Calculated properties

* Ti6C5N in C2/m, arsenic-for-carbon substitution (site 1 of 3), site fraction 1/15: PBE (remark: doubtful: it includes the strain energy of another functional's geometry) ΔE_sub 2.9 eV
* AgAu2In in F222: PBEsol ρ 14.37 g cm⁻³, average nearest-neighbor distance ⟨d_NN⟩ 2.887 Å, average nearest-neighbor distance around Au (CN = 12) 2.932 Å, average nearest-neighbor distance around Ag (CN = 12) 2.932 Å
* Y4As2S3 in P-6m2, La substituting for Y (10-fold site), 1 in 12: PBE (remark: doubtful: it includes the strain energy of another functional's geometry) ΔE_sub 0.0 eV
* BaPbN2C2S2Cl2 in Pm: HSE06 (remark: doubtful: it includes the strain energy of another functional's geometry) energy relative to the composition-weighted average of BaNCSCl and PbNCSCl in their P21/m forms 9.853 meV atom⁻¹
* NaCl-type zirconium monoarsenide, neutral zirconium self-interstitial, supercell of 32 atoms: LDA average DOS within approximately ±0.4 eV of the Fermi level 0.556 states/eV per atom
* InCu7O4 in C2/m, neutral copper vacancy (site 4 of 4), supercell of 24 atoms: r2SCAN average nearest-neighbor outward relaxation at the defect site 0.088 Å, largest displacement of a host atom 0.120 Å
* (11-20)-oriented ordered In0.4Al0.6P0.4As0.6 surface in R3m, 6.1 Å thin film: LDA ionization potential (IP) 5.5 eV
* (100)-oriented orthorhombic YTiO3 surface, 11.4 Å thin film: PBE average nearest-neighbor distance ⟨d_NN⟩ 2.034 Å, geometric slab thickness excluding atomic radii 10.30 Å, minimum nearest-neighbour distance 1.849 Å
* ordered GaSb0.25P0.75 in P-43m: PBEsol+D3(BJ)-ATM volume 21 Å^3/atom
* (10-10)-oriented 2H-aluminum phosphide surface, 13.4 Å thin film: HSE06@PBE electron affinity χ 3.7 eV
* (10-10)-oriented hcp ruthenium surface in P63/mmc, 9.3 Å thin film: PBEsol average nearest-neighbor distance ⟨d_NN⟩ 2.595 Å, geometric slab thickness excluding atomic radii 7.527 Å, minimum nearest-neighbour distance 2.580 Å
* ThHfPd6 in P63/mmc: r2SCAN formation energy per atom -0.9 eV/atom
* wurtzite ZnS in P63mc, (11-20) surface, 7.7 Å film: HSE06@PBE ionization potential (IP) 7.1 eV [measured: ZnS (phase not stated): ionisation energy 7.5 eV (photothreshold)]
* MnB, (001) film, about 8 Å thick, with Co for the outermost Mn: revPBE vacuum work function 4.6 eV
* vacancy-ordered double perovskite cesium tin(IV) chloride in Fm-3m: HSE06@PBE computed bandgap energy 4.0 eV [measured: optical gap 4.4 eV (cubic vacancy-ordered perovskite, powder, optical absorption)]
* Ni7Ag in Fm-3m, cobalt-for-nickel substitution (next to 2 Ag and 10 Ni), dopant: Co, 3.57%: PBEsol a-axis lattice constant 7.096 Å, mean dopant-site bond length (CN = 12) 2.502 Å, change in cell volume per atom 0.010 %
* boron antimonide (BSb), germanium-for-boron substitution in a sheet, site fraction 1/16: RPBE electron affinity χ 4.4 eV
* YMoSe3 in P3m1, 2D slab, 1-layer: PBE+D3(BJ) (remark: doubtful) vacuum work function 4.4 eV
* CdCuSe2 in R3m: PBE (remark: doubtful: it includes the strain energy of another functional's geometry) formation energy per atom -0.3 eV/atom
* ordered Ta0.25Nb0.75SSe in P3m1, vanadium-for-niobium substitution (site 2 of 3), site fraction 1/9: PBE+D3(BJ) (remark: doubtful) average DOS within approximately ±0.4 eV of the Fermi level 0.652 states/eV per atom, spin polarisation near the Fermi level -2.82 %
* Janus PtSeS in P3m1: PBE+D3(BJ) computed bandgap energy 0.0 eV
* ordered AlSe0.5S0.5 in P-6m2: PBE+D3(BJ) a-axis lattice constant 3.637 Å, cell length c 16.00 Å
* ordered Mg0.5Zn0.375Cd0.125Te in R3m: PBEsol volume 31 Å^3/atom
* (010)-oriented VTiSi2 surface in Cmmm, 4.2 Å thin film: PBEsol vacuum work function 3.9 eV